DFT results

With SevenNet-0 (machine-learned potential), we obtain for CaCdCu4O6 (Pmm2) a volume of 13 Å³ per atom.
Calculations on a (100)-oriented surface of tetragonal ScRu₄Sn₃ (I4/mmm) (slab thickness = 4.5 Å) with r²SCAN yield a mean distance to the nearest neighbour of 2.676 Å, a distance between the film's outermost nuclei of 2.642 Å and a shortest distance between two atoms of 2.671 Å.
With PBEsol, we obtain for a slab model of the (001) surface of TiNiCu₂ (~10 Å slab cut parallel to {001} of the tetragonal parent structure, with Al occupying the outermost Cu sites) a mean distance to the nearest neighbour of 2.530 Å, a height between the outermost atoms of 9.452 Å and a distance from a replaced site to the nearest atom of the rest of the film of 2.652 Å.
Calculations on a sodium-on-rubidium substitution (Na_Rb) in tetragonal Rb₂KVOF₅ (I4mm) (1 of 6 replaced) with HSE06 yield a calculated gap between filled and empty levels of 3.812 eV, a net spin moment of the cell of 3 μB and a largest spin moment on one atom of 1.045 μB.
With MACE-MPA-0 (machine-learned potential), we obtain for a neutral scandium-site vacancy (VSc) in orthorhombic ScHf₂NiCu₂Al₃ (Amm2) (relative to the pure elements, supercell of 36 atoms) a defect formation energy of 3.2 eV.
Calculations on hexagonal BaCrS₃ (P6₃/mmc) with PBEsol yield a density of states within about 0.4 eV of the Fermi level of 0.599 states/eV per atom, a spin polarisation near the Fermi level of 54.39 % and a largest spin moment on one atom of 1.639 μB.
With HSE06, we obtain for rhombohedral Hg₃ZnTe₄ (R3m) a calculated widest gap near the Fermi level of 0.296 eV and a calculated gap between filled and empty levels of 0.296 eV.
With PBEsol+SOC, we obtain for USb2 (P4/nmm) a density of states within about 0.4 eV of the Fermi level of 1.643 states/eV per atom, a largest spin moment on one atom of 1.417 μB and a largest orbital moment on one atom, in size of 2.473 μB. Experiment gives USb2 (P4/nmm) an ordered moment of 1.88 μB (for U).